{"compound": "FePtNi2", "space_group": "Cmmm, no. 65", "method": "PET-OMat-S (machine-learned potential)", "incompressibility [GPa]": 185}
{"compound": "Pb2Sn4Se3Te3", "space_group": "P2/m", "system": "Bi substituting for Pb (next to 2 Se and 4 Te), 1 in 4", "method": "rev-vdW-DF2", "energy of substitution [eV]": 0.92}
{"compound": "Li4Mg4As3P", "space_group": "P-43m, no. 215", "method": "MS2", "remark": "doubtful: it includes the strain energy of another functional's geometry", "heat of formation [eV per atom]": -0.81}
{"compound": "Hg8SSeTe6", "space_group": "Pmm2, no. 25", "method": "Stillinger-Weber (force field)", "Debye characteristic temperature from elastic data [K]": 143.5}
{"compound": "InGa3N4", "space_group": "P-43m", "method": "PBE", "atomic volume [Å³/atom]": 12.8}
{"compound": "ordered ZnS0.5Se0.5 (11-20) surface", "space_group": "P3m1, no. 156", "system": "t_film = 5.8 Å", "method": "PBE", "electron affinity (EA) [eV]": 3.44}
{"compound": "MgHf", "space_group": "R-3m, no. 166", "system": "neutral Mg monovacancy (V_{Mg}), 32-atom supercell, Hf-rich conditions", "method": "LAK", "remark": "doubtful: it includes the strain energy of another functional's geometry", "formation enthalpy [eV]": 2.15}
{"compound": "HfO2", "system": "(100) surface slab, around 10 angstroms thick, outermost oxygen swapped out for selenium", "method": "PBE", "electron affinity (EA) [eV]": 4.97}
{"compound": "InGaZnO4 (11-20) surface", "space_group": "R3m, no. 160", "system": "t_film = 8.4 Å", "method": "MACE-MPA-0 (machine-learned potential)", "surface formation energy [J m-2]": 1.01}
{"compound": "Bi2FeAlO6", "space_group": "R3, no. 146", "system": "substitutional Pb impurity at the Bi site (Pb_{Bi}) (site 1 of 2), 1 in every 8 substituted", "method": "PBEsol", "energy of substitution [eV]": 0.79}
{"compound": "Co3IrC", "space_group": "Pm-3m", "method": "PBE", "magnetic moment per atom [μB/atom]": 0.92}
{"compound": "Pb6TeS2Se3", "space_group": "Cm, no. 8", "method": "r²SCAN", "remark": "doubtful", "electron effective mass m* [mₑ]": 0.20}
{"compound": "HfTi2Si3C6 (010) surface", "space_group": "Cm, no. 8", "system": "t_film = 9.7 Å", "method": "PBE", "surface formation energy [J m-2]": 1.76}
{"compound": "InSbSeTe2", "space_group": "R3m, no. 160", "system": "2D form, 3L", "method": "HSE06", "calculated band gap Eg [eV]": 0.66}
{"compound": "AgBiMo2O8", "space_group": "I-4, no. 82", "system": "neutral Cu in an interstitial position (Cu_{i}), 24 atoms per supercell", "method": "PBEsol", "remark": "doubtful", "calculated largest eigenvalue gap in the neighborhood of the Fermi level [eV]": 1.246}
{"compound": "NbB2", "space_group": "Cmmm", "method": "r²SCAN", "density of states N(E) averaged over approximately EF ± 0.4 eV [states/eV per atom]": 0.303}
{"compound": "ordered W0.25Mo0.75 (0001) surface", "space_group": "R-3m, no. 166", "system": "t_film = 5.5 Å", "method": "r²SCAN", "remark": "doubtful: it includes the strain energy of another functional's geometry", "surface formation energy [J m-2]": 3.39}
{"compound": "beta-FeB", "space_group": "Pnma, no. 62", "method": "optB86b-vdW", "density of states N(E) averaged over approximately EF ± 0.2 eV [states/eV per atom]": 0.817, "spin polarisation of the electronic states near the Fermi level [%]": -74.12, "largest single-site spin moment (m_max) [Bohr magnetons]": 1.209, "lab value": "ordered moment 1.1 μB (for Fe, 4 K, magnetisation)"}
{"compound": "Ti2CN", "space_group": "Pmm2", "system": "O substituting for C, 25% O", "method": "r²SCAN", "a [Å]": 2.697, "b lattice parameter [Å]": 2.946, "c [Å]": 5.111, "average distance from the impurity site to the 6 nearest atoms [Å]": 2.227, "lattice volume change on a per-atom basis [%]": -1.036}
{"compound": "ordered Hf0.5Zr0.5N (010) surface", "space_group": "C2/m, no. 12", "system": "t_film = 4.8 Å", "method": "PBEsol", "calculated band gap Eg [eV]": 0.00}
{"compound": "ZrSi5C6", "space_group": "R3, no. 146", "system": "substitutional N impurity at the C site (N_{C}) (site 4 of 4), dopant: N, 4.17%", "method": "PBE", "a [Å]": 5.568, "c [Å]": 15.14, "average distance from the impurity site to the 4 nearest atoms [Å]": 2.038, "lattice volume change on a per-atom basis [%]": -0.339}
{"compound": "LaSbTe", "space_group": "P4/nmm", "system": "(100) surface, 6.5 Å film", "method": "PBE", "E_vac − EF [eV]": 4.31}
{"compound": "AlIn2GaO6", "space_group": "R3, no. 146", "method": "PBEsol", "C44 [GPa]": 74.90, "highest Γ-point phonon frequency of the simulation cell [cm^-1]": 644.9, "In3GaO6–Al3GaO6 mixing energy (R3 endmembers as reference) [meV per atom]": 46.34, "isotropic Poisson ratio (VRH)": 0.315, "longitudinal wave velocity of the polycrystalline aggregate [km/s]": 6.867, "transverse wave speed cT in a polycrystalline solid [km/s]": 3.572}
{"compound": "TiGeO4 (010) surface", "space_group": "Cmmm, no. 65", "system": "t_film = 16.3 Å", "method": "r²SCAN", "remark": "doubtful: it includes the strain energy of another functional's geometry", "surface formation energy [J m-2]": 1.17}
{"compound": "CuPt-ordered GaAs0.5Sb0.5", "system": "substitutional S impurity at the As site (S_{As}), 1 in every 7 substituted", "method": "PET-MAD-S 1.6 (machine-learned potential)", "energy of substitution [eV]": 0.16}
{"compound": "tetragonal GeO2 (100) surface", "system": "t_film = 8.9 Å", "method": "HSE06@PBE", "calculated minimum direct band gap [eV]": 3.943, "lab value": "bulk GeO2 (rutile, P42/mnm): band gap 4.6 eV"}
{"compound": "Ti2CGa MAX phase", "space_group": "P63/mmc, no. 194", "method": "MS2", "density of states N(E) averaged over approximately EF ± 0.4 eV [states/eV per atom]": 0.361}
{"compound": "Cu2WP2Cl2", "system": "2D form", "method": "PBEsol0", "calculated largest eigenvalue gap in the neighborhood of the Fermi level [eV]": 2.280, "calculated HOMO-LUMO gap [eV]": 2.280}
{"compound": "Hg2STe", "space_group": "R3m", "system": "Se substituting for Te, 1 in 7", "method": "PBEsol", "energy of substitution [eV]": -0.25}
{"compound": "Ga2AlAs2Sb", "space_group": "Pmn21", "method": "PBEsol", "a [Å]": 4.129, "b lattice parameter [Å]": 12.39, "c [Å]": 5.814, "theoretical density [g cm⁻³]": 4.892, "average nearest-neighbor distance [Å]": 2.489, "shortest nearest-neighbor distance [Å]": 2.465}
{"compound": "ordered In0.5Ga0.5S", "space_group": "R3m, no. 160", "system": "2D form, 1L", "method": "HSE06@PBE", "calculated band gap Eg [eV]": 2.85}
{"compound": "HfPtSi", "space_group": "Pnma", "system": "(110) surface, 10.0 Å film", "method": "PBEsol", "E_vac − EF [eV]": 4.18}